Computed values

Task: estimate the PBEsol result for Hf₃NbO₈ in Cmmm (+2% uniaxial strain along [001]).
Answer: E_strained − E_unstrained 2.727 meV atom⁻¹ and axial stress under uniaxial loading (tensile positive) 4.357 GPa

Q: What does GW (G0W0@r²SCAN) give for KLi₂InF₆ in R-3?
A: The calculated energy band gap is 9.88 eV.

Q: What does PBEsol give for Ba₂DyBiO₆ in Fm-3m (at 2 GPa)?
A: The spin polarization around the Fermi energy is -96.43 % and the max. atomic spin moment m_s is 4.901 μB.

Q: What does HISS give for Zr3SiN in Cmcm?
A: The D(E) averaged from about 0.2 eV below to about 0.2 eV above E_F is 0.347 states/eV per atom.

Q: What does r2SCAN give for Cr2CoGe in F-43m (remark: doubtful)?
A: The D(E) averaged from about 0.2 eV below to about 0.2 eV above E_F is 0.408 states/eV per atom, the average Fermi velocity is 3.705 10⁵ m/s, the spin polarization around the Fermi energy is 87.21 % and the max. atomic spin moment m_s is 2.933 μB.

Task: estimate the PBEsol result for NiCu₄Al₅ in P3m1.
Answer: average volume per atom 13.2 Å³ per atom

Q: What does PBEsol give for InAl₃Sb₄ in Fmmm?
A: The D(E) averaged from about 0.2 eV below to about 0.2 eV above E_F is 0.557 states/eV per atom.

Q: What does r2SCAN give for LaIrSn2 in Cmcm (on the lattice of LaIrGa2)?
A: The calculated energy band gap is 0.00 eV.

Task: estimate the HSE06 result for alpha-Co in P6₃/mmc (-2.4% uniaxial strain along [1-100]).
Answer: calculated energy band gap 0.00 eV
Experimentally, unstrained Co (P63/mmc) has a band gap of 0 eV (a metal, no gap).

Task: estimate the PBEsol result for ZnHfO3 in R3c.
Answer: hole effective mass m_h* harmonically averaged over directions 2.682 m₀, isotropic shear modulus μ (Hill approximation) 79.08 GPa, Young's modulus (Voigt–Reuss–Hill average) 208.0 GPa, elastic stiffness coefficient c11 312.6 GPa and elastic stiffness coefficient c12 152.0 GPa

Task: estimate the r²SCAN+rVV10 result for Nb6Au7 in R-3m.
Answer: average volume per atom 17.7 Å³ per atom

Q: What does rVV10 give for TaNbSn₂Se₆Te₂ in P3m1?
A: The D(E) averaged from about 0.4 eV below to about 0.4 eV above E_F is 0.423 states/eV per atom.

Task: estimate the PBEsol result for EuHg in Pm-3m (started as Pnma) (remark: doubtful).
Answer: D(E) averaged from about 0.4 eV below to about 0.4 eV above E_F 2.946 states/eV per atom

Task: estimate the HSE06 result for La₂RhIn₄Si₂ in I4/mmm.
Answer: formation energy from the elements -0.61 eV per atom

Q: What does r2SCAN give for Ta₄VW₅ in P4/mmm?
A: The formation energy from the elements is -0.08 eV per atom.

Q: What does MACE-MPA-0 (machine-learned potential) give for NaBaAgHfS₄ in P-42c?
A: The formation energy from the elements is -1.33 eV per atom.

Task: estimate the mBEEF result for MnCu₃Te₄ in P-43m.
Answer: D(E) averaged from about 0.2 eV below to about 0.2 eV above E_F 0.532 states/eV per atom, spin polarization around the Fermi energy 10.59 % and max. atomic spin moment m_s 3.644 μB

Q: What does HSE06+D3 give for C16H28CuN2O2 in C2/c (-2.25% biaxial strain in the (100) plane)?
A: The cell parameter a is 11.21 Å, the unit cell dimension b is 9.538 Å, the unit-cell parameter c is 15.67 Å, the calculated density is 1.371 g cm⁻³, the mean distance to the closest neighbouring atom is 1.140 Å and the shortest C nearest-neighbour distance is 1.079 Å.

Q: What does LDA give for AgSnBi2Te4 in P2/m (at 8 GPa)?
A: The D(E) averaged from about 0.2 eV below to about 0.2 eV above E_F is 0.389 states/eV per atom.

Task: estimate the PET-OMat-S (machine-learned potential) result for Ti₂RuNi₂Ga₅ in P4/mmm.
Answer: isotropic shear modulus μ (Hill approximation) 59.97 GPa, Young's modulus (Voigt–Reuss–Hill average) 156.7 GPa, elastic stiffness coefficient c11 192.2 GPa, elastic stiffness coefficient c12 99.45 GPa, elastic stiffness coefficient c13 111.9 GPa and elastic stiffness coefficient c33 181.6 GPa

Task: estimate the rev-vdW-DF2+U result for Cs₂CrClBr₅ in I4mm (-1.2% biaxial strain in the (001) plane).
Answer: D(E) averaged from about 0.2 eV below to about 0.2 eV above E_F 1.116 states/eV per atom, spin polarization around the Fermi energy 18.04 % and max. atomic spin moment m_s 3.124 μB

Q: What does r2SCAN give for Ga₂Al₃AsSb₄ in Cm (+1% uniaxial strain along [010])?
A: The hole effective mass m_h* harmonically averaged over directions is 0.162 m₀, the E_strained − E_unstrained is 0.752 meV atom⁻¹ and the axial stress under uniaxial loading (tensile positive) is 0.880 GPa.

Task: estimate the AM05 result for Mg₂Ga in P-62c (at 4 GPa) (remark: doubtful: the cell's symmetry or starting geometry may have kept it from a lower structure).
Answer: D(E) averaged from about 0.4 eV below to about 0.4 eV above E_F 0.330 states/eV per atom

Q: What does LDA give for CrTa₂NbN₄ in R3m?
A: The D(E) averaged from about 0.2 eV below to about 0.2 eV above E_F is 0.434 states/eV per atom and the spin polarization around the Fermi energy is 6.33 %.

Task: estimate the PBEsol result for SrGaTaO₅ in C2/c (+0.75% uniaxial strain along [010]).
Answer: average electron effective mass 0.65 m₀

Task: estimate the r2SCAN result for Y5ScGa2O2 in Amm2.
Answer: D(E) averaged from about 0.2 eV below to about 0.2 eV above E_F 0.676 states/eV per atom

Task: estimate the r²SCAN+rVV10 result for Ba₂MnTeO₆ in P4/mmm.
Answer: average volume per atom 13.7 Å³ per atom
As measured, Ba2MnTeO6 (Fm-3m) has a volume of 13.91 Å³/atom (diffraction).

Task: estimate the r²SCAN+rVV10+SOC result for CaIn₂Sb in P4/mmm.
Answer: average volume per atom 26.4 Å³ per atom

Q: What does SevenNet-l3i5 (machine-learned potential) give for K3TeO3F3 in R3?
A: The isotropic shear modulus μ (Hill approximation) is 14.99 GPa, the Young's modulus (Voigt–Reuss–Hill average) is 38.62 GPa, the elastic stiffness coefficient c11 is 56.22 GPa, the elastic stiffness coefficient c12 is 26.13 GPa, the elastic stiffness coefficient c13 is 20.83 GPa and the elastic stiffness coefficient c33 is 35.50 GPa.

Q: What does PBEsol+SOC give for CoRuAl in P3m1?
A: The D(E) averaged from about 0.2 eV below to about 0.2 eV above E_F is 0.994 states/eV per atom, the max. atomic spin moment m_s is 1.623 μB and the maximum absolute site-resolved orbital moment m_orb is 0.100 μB.

Task: estimate the PBEsol result for Ni₃Sb in P6₃/mmc (at 5 GPa).
Answer: D(E) averaged from about 0.2 eV below to about 0.2 eV above E_F 0.746 states/eV per atom

Task: estimate the HSE06 result for Mo3Fe in Pm-3n.
Answer: B_0 244 GPa